MoSeTe (P3m1), sheet, 2 layers by DFT-LDA (remark: doubtful) -> valence band maximum below the vacuum level 5.52 eV
Mg₃SSe₂ (P3m1) by PET-OMAD-S (machine-learned potential) -> formation energy -1.27 eV/atom
ordered Ta₀.₅Nb₀.₅Al₃ (Cmmm), neutral Nb-on-Ta antisite, 32-atom cell, from the pure elements by GGA-PBEsol -> defect formation enthalpy ΔHf -0.43 eV
ordered MoSe₀.₅STe₀.₅, two-dimensional crystal by GGA-PBEsol -> mean distance to the closest neighbouring atom 2.460 Å, vertical distance between the top and bottom atoms 3.548 Å, cell length a 3.260 Å, unit-cell edge length b 5.613 Å, average nearest-neighbor distance around S (CN = 3) 2.396 Å, average nearest-neighbor distance around Se (CN = 3) 2.517 Å
Ca₂NH (P3̄m1), (101̄0) surface, 6.0 Å film by HSE06@PBE -> calculated energy band gap 2.95 eV
Ta₂NbCN₂ (Amm2), (010) surface, 9.1 Å film by DFT-LDA -> average DOS within approximately ±0.2 eV of the Fermi level 0.525 states/eV per atom
Mn (Fm3̄m), (110) surface, 5.0 Å film by GGA-PBE (remark: doubtful) -> vacuum work function 4.40 eV; vs measured: Mn (I-43m): work function = 3.8 eV (photoelectric)
wurtzite LiBr, (101̄0) surface, 10.7 Å film by GGA-PBEsol -> valence band maximum below the vacuum level 7.08 eV
SrI₂ (Pnma), (001) surface, 17.0 Å film by PBE0@PBE -> CBM depth below vacuum 2.41 eV
ordered CuGa₀.₅Al₀.₅O₂ (C2/m), neutral Cu vacancy, under +2.4% of biaxial strain in the (10-10) plane, 32-atom cell by r2SCAN+rVV10 -> net magnetic moment of the simulation cell (spin only) 1 μB, maximum site-projected spin moment 0.189 μB
GaP by GGA-PBEsol -> volume 20.2 Å³ per atom; vs measured: volume = 20.24 Å³/atom (diffraction)
Hf2SSeTe2 (Pm) by PBE+D3(BJ) -> formation energy -1.16 eV/atom